First-principles data

Formula, Symmetry, System, Functional, Remark, Result, observed
TaSe2, Pa-3, -, DFT-PBEsol, -, average volume per atom 21.2 A^3/atom, TaSe2 (P63/mmc): volume 21.67 Å³/atom (diffraction)
trigonal Ga₂CCl₂, "P3̄m1, #164", -, rVV10, -, average volume per atom 16.7 A^3/atom, -
rock salt ZrN, "Fm3̄m, #225", -, DFT-PBEsol, -, C44 124.6 GPa, C44 138 GPa (rock salt)
fcc Pd, -, -, DFT (r2SCAN), -, unit-cell edge length a 3.911 angstrom; D_calc 11.81 g/cm^3; mean nearest-neighbour distance 2.766 angstrom; shortest Pd–X distance (X in the first shell) 2.766 angstrom; longest Pd bond length in the first coordination shell 2.766 angstrom, "a = 3.89 Å (cubic), density 12 g/cm³ (at STP)"
rhombohedral Zr₃C, "R3̄c, #167", -, DFT-PBE, -, heat of formation -0.45 eV per atom, -
TaNb2VO10, Pm, at 4.5 GPa, DFT (r2SCAN), -, average volume per atom 12.3 A^3/atom, -
cubic KYSn₂O₆, "Fm3̄m, #225", -, MACE-MPA-0 (machine-learned potential), -, ΘD (elastic) 545.5 K, -
orthorhombic CuInSnO₄, "Pmc2₁, #26", external pressure of 7.5 GPa, DFT (r2SCAN), -, unit-cell edge length a 3.155 angstrom; cell parameter along the b axis 9.457 angstrom; lattice parameter c 5.348 angstrom; D_calc 7.514 g/cm^3; mean nearest-neighbour distance 2.086 angstrom; shortest Cu–X distance (X in the first shell) 2.131 angstrom, -
fluorite-type Al₂Cu, "Fm3̄m, #225", -, DFT-PBEsol, -, average volume per atom 15.7 A^3/atom, Al2Cu (I4/mcm): volume 14.96 Å³/atom (diffraction)
tetragonal BaPbSn₂O₆, "P4/mmm, #123", -, DFT-PBEsol, without LO-TO splitting, ω_max(Γ) 716 1/cm, -
hexagonal Zn₃HgTe₄, "P6₃mc, #186", -, DFT-PBE, -, computed band gap 0.75 eV, -
tetragonal CdZnTe₂, "P4̄m2, #115", "+2.4% biaxial strain parallel to (110), zero out-of-plane strain", PET-OMat-S (machine-learned potential), -, lowest q = 0 optical phonon frequency ν_opt (minus sign if imaginary) 47.03 1/cm, -
LiNbO3-type ZnGeO3, R3c, -1% biaxial strain in the (10-10) plane, DFT-PBE, -, electron effective mass 0.21 mₑ, -
orthorhombic WMoGeSi₃, "Amm2, #38", -, PET-MAD-S 1.6 (machine-learned potential), -, average volume per atom 13.7 A^3/atom, -
monoclinic LaTa₃O₉, "C2/m, #12", -, PBE0@PBE, -, computed min. direct gap 5.028 eV, -
orthorhombic TiMoSi₄, "Amm2, #38", -, DFT-PBEsol, -, mean density of states in a window of roughly ±0.2 eV centred on EF 0.625 states/eV per atom, -